DFT results

Calculations on AsHgP in R3m, rhombohedral with OFR2 yield a CBM effective mass of 0.23 m_0.

Calculations on Ag3Co2Sc3 in P-62m, hexagonal with HSE06 yield a calculated bandgap energy of 0.00 eV.

With PBE0, we obtain for ZrTiO4 in C2/m a calculated direct band gap of 5.336 eV. When ZrTiO4 (alloy, Pbcn) is measured, the band gap is 3.65 eV (diffuse reflectance at room temperature).

Calculations on GeInP in R3m, rhombohedral with PET-OMAD-S (machine-learned potential) yield a G_VRH of 15.96 GPa, an E_Hill of 42.05 GPa, a relative total energy (P63mc phase taken as zero) of 19.28 meV atom⁻¹, a Poisson's ratio (Voigt–Reuss–Hill average) of 0.317, an aggregate compressional wave velocity VP of 3.306 km s⁻¹ and a transverse wave speed cT in a polycrystalline solid of 1.710 km s⁻¹.

With MACE-MPA-0 (machine-learned potential), we obtain for HfP4V6 in P-6m2, hexagonal a G_VRH of 111.3 GPa, an E_Hill of 286.3 GPa, a C11 of 379.0 GPa, a C12 of 177.8 GPa, a C13 of 151.4 GPa and a C33 of 309.0 GPa.

Calculations on HfN3Ti2 in P21/m, monoclinic with LDA yield a ΔEf of -2.39 eV/atom.

Calculations on AlIn5P3Sb3 in Amm2, orthorhombic (+1.6% uniaxial strain along [010]) with r2SCAN yield a lattice parameter a of 17.94 Å, a b lattice parameter of 5.730 Å, a c lattice constant of 5.713 Å, a crystal density of 5.991 g/cm³, a nearest-neighbor distance averaged over all atoms of 2.710 Å and a minimum first-shell distance around P of 2.564 Å.

Calculations on ZrFeCoGa in F-43m with PBEsol (remark: without LO-TO splitting) yield a highest Γ-point phonon frequency of 247 cm⁻¹.

With GAM, we obtain for Co3Fe4 in I4/mmm, tetragonal (at 16 GPa) a DOS near EF (about ±0.2 eV) of 0.562 states/eV per atom, a DOS spin polarization near EF of -54.76 % and a largest local magnetic moment (spin contribution) of 2.821 μB.

Calculations on Sr2MnReO6 in Fm-3m (at 4 GPa) with BEEF-vdW (remark: doubtful) yield a magnetic moment of 0.20 Bohr magnetons per atom. Measurements on Sr2MnReO6 (double perovskite, P21/c) at ambient pressure find a saturation moment per atom of 0.28 μB (4.2 K, at 5 T).

With PBEsol, we obtain for PdTe in F-43m, cubic a bulk modulus of 81 GPa.

Calculations on CoNi6PtSi8 in Pm, monoclinic with PET-OMat-S (machine-learned potential) yield a ΔEf of -0.51 eV/atom.